DFT results

* CdZnS2 [R3m], -1.6% uniaxial strain along [0001]: Stillinger-Weber (force field) strain-induced change in total energy 2.061 meV/atom, axial stress under uniaxial loading (tensile positive) -1.885 GPa
* AlB₇As₈ [Imm2, orthorhombic]: PBE+D3(BJ) formation energy 0.54 eV/atom
* Hf₃Sb₂S₃ [P6̄2m, hexagonal]: PET-OMAD-S (machine-learned potential) modulus of rigidity (Hill average) 43.29 GPa, VRH Young's modulus 112.6 GPa, elastic constant C11 186.4 GPa, elastic constant C12 90.31 GPa, elastic constant C13 50.85 GPa, elastic constant C33 124.0 GPa
* Cu₂Co [C2/m, monoclinic]: MACE-MPA-0 (machine-learned potential) formation energy 0.14 eV/atom
* CdY [Pm3̄m, cubic]: r2SCAN mean atomic volume 26.1 Å3/atom [experimental value: volume = 25.72 Å³/atom (diffraction)]
* GeSi3 [P-6m2], +1.5% biaxial strain in the (11-20) plane: HSE06 calculated band gap 0.83 eV
* ordered Cd₀.₅Zn₀.₅Se [P6₃mc, hexagonal], +3% biaxial strain in the (0001) plane, other dimensions held: PBEsol lowest zone-centre optic mode frequency (negative when imaginary) 31.10 cm⁻¹
* ordered HgS₀.₅Se₀.₅ [Pmn2₁, orthorhombic]: PET-OMat-S+D3(BJ) (machine-learned potential) mean atomic volume 27.7 Å3/atom